DFT results

compound & symmetry & system & method & remark & result & measured \\
\hline
TaMoSe₄ & P-6m2, No. 187 & uniaxial strain ε = -1.2% along [1-100] & PBE+D3(BJ) & - & mean density of states in a window of roughly ±0.2 eV centred on EF 0.438 states/eV per atom; strain energy 1.465 meV/atom; stress along the uniaxial loading direction (positive for tension) -1.883 GPa & - \\
HfSiS & P4/nmm, No. 129 & (001) in-plane biaxial strain of +2% & GGA-PBEsol & - & cell parameter a 3.573 Å; c 7.826 Å; density 7.933 g/cc; mean nearest-neighbour distance 2.620 Å; min. Hf–1NN distance 2.666 Å; distance from Hf to its farthest first-shell neighbor 2.776 Å & unstrained HfSiS (tetragonal PbFCl type, P4/nmm): a = 3.52, c = 8 Å \\
TiIrCoNi & Pmmm, No. 47 & - & GGA-PBEsol & - & volume 12 Å3/atom & - \\
WHfCAl & R3m, No. 160 & - & GGA-PBE & - & elastic modulus C13 105.4 GPa; elastic modulus C33 281.7 GPa; elastic modulus C44 41.69 GPa; polycrystalline Poisson's ratio ν (Hill average) 0.314; isotropic aggregate VP 4.843 km/s; polycrystalline transverse sound velocity 2.523 km/s & - \\
rhodochrosite (manganese carbonate) & R-3c, No. 167 & - & SevenNet-0 (machine-learned potential) & not the ground state & volume 11 Å3/atom & volume 10.32 Å³/atom (diffraction) \\
rock-salt hafnium nitride & - & (001) in-plane biaxial strain of -1.5% & SCAN & - & mean density of states in a window of roughly ±0.2 eV centred on EF 0.282 states/eV per atom; mean Fermi speed 11.47 10⁵ m/s; strain energy 11.02 meV/atom; average in-plane normal stress (+ tensile, − compressive) -11.13 GPa & - \\
CdMgCl4 & - & sheet, +1.6% biaxial strain in its plane & PET-MAD-S 1.6+D3(BJ) (machine-learned potential) & - & strain energy 2.925 meV/atom; avg. in-plane σ2D (tension > 0) 0.701 N/m & - \\
Cs₃Rb & Fm-3m, No. 225 & - & PW91 & - & volume 81 Å3/atom & - \\
La2FeScO6 & P4/mmm & - & GGA-PBEsol & - & cell parameter a 3.934 Å; c 7.736 Å; density 6.583 g/cc; mean nearest-neighbour distance 2.077 Å & - \\
TiWO₅ & I4mm, No. 107 & - & GGA-PBEsol & - & calculated smallest direct gap 0.674 eV & - \\
CrGaF₅ & Immm, No. 71 & - & LAK & doubtful: it includes the strain energy of another functional's geometry & ΔHf -2.9 eV per atom & - \\
Fe₃Co₃Mg₂C₂ & P4mm, No. 99 & - & BLYP & - & mean density of states in a window of roughly ±0.2 eV centred on EF 0.675 states/eV per atom; spin polarization near EF -70.06 %; maximum local spin moment 1.359 Bohr magnetons & - \\
SnGe3Se4 & C2/m & - & r²SCAN & - & min. Sn–1NN distance 2.950 Å; distance from Sn to its farthest first-shell neighbor 2.955 Å & - \\
wurtzite gallium nitride & P6₃mc, No. 186 & - & WC & - & ΔHf -0.5 eV per atom & formation enthalpy -100 kJ/mol, or -0.54 eV/atom \\
cubic lead hafnate & - & starting from the Pm-3m structure & SevenNet-l3i5 (machine-learned potential) & - & volume 14 Å3/atom & PbHfO3 (Pbam): volume 14.12 Å³/atom (diffraction) \\
MgCd₂ZnO₄ & P3m1, No. 156 & (10-10) in-plane biaxial strain of -1.2% & PBE+rVV10L & doubtful: the gap is so narrow that the bands may be crossed or inverted & calculated band gap Eg 0.1 eV & - \\
RuGe & Pm-3m, No. 221 & - & GGA-PBE & - & Voigt–Reuss–Hill shear modulus 68.53 GPa; Young's modulus (Voigt–Reuss–Hill average) 185.6 GPa; elastic modulus C11 391.5 GPa; elastic modulus C12 122.5 GPa; elastic modulus C44 42.08 GPa; polycrystalline Poisson's ratio ν (Hill average) 0.354 & - \\
LaScGa₂O₆ & P4/mmm, No. 123 & - & GGA-PBE & - & ΔHf -2.3 eV per atom & - \\
PbHgSe₂ & P3m1, No. 156 & - & rVV10 & - & volume 35 Å3/atom & - \\
CsBa₂AsBr₂ & P-6m2, No. 187 & - & r²SCAN & - & Voigt–Reuss–Hill shear modulus 11.25 GPa; Young's modulus (Voigt–Reuss–Hill average) 28.84 GPa; elastic modulus C11 36.56 GPa; elastic modulus C12 17.67 GPa; elastic modulus C13 12.02 GPa & - \\
SnPb₃ & P3m1, No. 156 & - & GGA-PBE & doubtful & density of states at the Fermi level 0.224 states/eV per atom & - \\
WMoO₆ & Pmm2, No. 25 & - & GGA-PBE & - & distance from W to its farthest first-shell neighbor 1.908 Å & - \\
AuMn & Pm-3m, No. 221 & - & r²SCAN & not the ground state & volume 17 Å3/atom & - \\
Al₂PSb & R3m, No. 160 & (0001) in-plane biaxial strain of +0.5% & MACE-MPA-0 (machine-learned potential) & - & minimum optical phonon frequency ω_min at the Γ point (imaginary modes negative) 75.14 cm^-1 & - \\
HfV₄S₅Se₅ & P3m1, No. 156 & under 1 GPa pressure & rSCAN & - & magnetization M 0.3 μB/atom & - \\
Ag₃Cu₃SnSb & Pmm2, No. 25 & - & PET-OMat-S (machine-learned potential) & - & volume 17 Å3/atom & - \\
Cs₂KInI₆ & Fm-3m, No. 225 & - & r²SCAN & doubtful & hole effective mass (harmonic mean over directions) 1.225 mₑ & - \\
HfSi3O8 & C2/m & +1.5% shear strain between [010] and [100] & HSE06@PBE & - & calculated band gap Eg 5.5 eV & - \\
Na₄CoSn₂ & C2/m, No. 12 & - & GGA-PBE & - & maximum local spin moment 1.470 Bohr magnetons & - \\
PbSi5Ge6 & Cm & - & GGA-PBEsol & - & volume 23 Å3/atom & - \\
In₂Ga₃P₅ & R3m, No. 160 & - & GGA-PBEsol & - & ΔHf -0.3 eV per atom & - \\
Co₃NiC₂ & Pm, No. 6 & - & GGA-PBEsol & - & volume 9 Å3/atom & - \\